PBEsol gives YCuSi [P-6m2] a ρ<sub>ab</sub> (phonon-limited, 300 K) of 37.56 uOhm cm, a phonon resistivity ρ<sub>ph</sub> parallel to c at T = 300 K of 23.62 uOhm cm, an electron-phonon coupling constant λ of 0.559 and a mean free path of electrons at 300 K of 5.605 nm.

PBEsol on HSE06 bands + spin-orbit coupling predicts that GaBNAs [#38] has a μ<sub>n</sub> (directional avg., T = 300 K) of 78.36 cm² V⁻¹ s⁻¹ and a directionally averaged hole mobility at 300 K of 111.0 cm² V⁻¹ s⁻¹.

r2SCAN+D3(BJ) gives Nb<sub>8</sub>Te<sub>3</sub>S [#107] an atomic volume of 20.8 Å³ per atom.

PBEsol gives CsAuZnTe<sub>2</sub> [#67] a bulk modulus B<sub>0</sub> of 19 GPa.

PBEsol predicts that WMo [#65] has an electron-phonon resistivity at 300 K of 5.2 uOhm cm.

DD-r2SCANH+SOC predicts that Ga<sub>2</sub>Te<sub>5</sub> (digallium pentatelluride) [#87] (-1.2% [001] uniaxial strain) has a calculated energy band gap of 1.58 eV. Experimentally, Ga2Te5 (I4/m) has a smallest direct gap of 1.36 eV (film, optical absorption corrected for scattering).

r2SCAN predicts that Hf3SnO8 [C2/m] has a calculated minimum direct energy gap of 3.423 eV.

rVV10 predicts that α-carbon monoxide (remark: doubtful: two programs disagree under rVV10) has an atomic volume of 20.0 Å³ per atom.

PET-OMat-S (machine-learned potential) predicts that BaHfBi<sub>2</sub> [#166] has an enthalpy of formation of -0.45 eV/atom.

PBEsol predicts that Sn<sub>3</sub>Ge<sub>5</sub> [#121] has an atomic volume of 21.6 Å³ per atom.

PBEsol gives Hf<sub>2</sub>Zr<sub>4</sub>B<sub>3</sub>C [#5] (remark: doubtful: it relaxed to a cell whose proportions differ from the given one's by over 8%) an enthalpy of formation of -0.48 eV/atom.

optB88-vdW predicts that Hf<sub>3</sub>ScTa<sub>4</sub>Ga<sub>4</sub> [#107] has a density of states within about 0.4 eV of the Fermi energy of 0.765 states/eV per atom.

r2SCAN predicts that BiAsO4 [Pbcn] has an average electron effective mass of 0.70 m0.

LDA gives InGaB<sub>2</sub>Sb<sub>4</sub> [#38] an atomic volume of 23.6 Å³ per atom.

LAK gives NbRh2Pd [P4/mmm] an enthalpy of formation of -0.40 eV/atom.

PET-MAD-S 1.6 (machine-learned potential) gives FrK2F3 [P-3m1] a lowest q = 0 optical phonon frequency ν<sub>opt</sub> (minus sign if imaginary) of 45.73 cm⁻¹.